{"formula": "LaPdTe", "sg": "P-6m2", "xc": "HSE12", "bulk modulus [GPa]": 84}
{"formula": "CdHg2ZnTe4", "sg": "P-4m2", "xc": "Stillinger-Weber (force field)", "remark": "without LO-TO splitting", "highest zone-center phonon frequency [cm-1]": 256}
{"formula": "Ba₂ZrGeO₆", "sg": "Fm3̄m", "xc": "PBEsol", "remark": "without LO-TO splitting", "highest zone-center phonon frequency [cm-1]": 748}
{"formula": "ScCd₂BiO₆", "sg": "R3", "case": "with the lattice vectors of ScZn₂BiO₆", "xc": "DD-RSH-CAM", "calculated band gap [eV]": 4.47}
{"formula": "ZrCuGe", "sg": "P6₃/mmc", "xc": "PET-OMat-S (machine-learned potential)", "formation energy [eV/atom]": -0.55}
{"formula": "Hg₂PbGeP₄", "sg": "I4̄", "xc": "LDA", "lowest optical phonon at the zone centre (negative if imaginary) [cm⁻¹]": 38.34}
{"formula": "B₃As₂Sb", "sg": "Imm2", "case": "+2.4% (010) biaxial strain", "xc": "PET-OMat-S (machine-learned potential)", "energy relative to the unstrained cell [meV/atom]": 15.26, "mean in-plane stress, positive in tension [GPa]": 6.334}
{"formula": "MgZr2Au3", "sg": "P4/mmm", "case": "on the lattice of MgTi2Au3", "xc": "r2SCAN", "density of states within about 0.2 eV of the Fermi level [states/eV per atom]": 0.651}
{"formula": "Li₂CdI₄", "sg": "P4̄2m", "case": "under biaxial strain of +2.4% in the (001) plane, other dimensions fixed", "xc": "PBEsol", "remark": "without LO-TO splitting", "highest zone-center phonon frequency [cm-1]": 291}
{"formula": "CdZn3S3Se", "sg": "P3m1", "xc": "r2SCAN", "hole mass (harmonic mean over directions) [m_e]": 0.401}
{"formula": "SiC", "sg": "Ama2", "xc": "HSE06", "volume [Å³/atom]": 11.0, "observed": "SiC (R3m): volume = 10.36 Å³/atom (diffraction)"}
{"formula": "CaTlSeBr", "sg": "R3m", "xc": "r2SCAN", "mean electronic relative permittivity": 4.875, "long-wavelength refractive index (mean over directions)": 2.208}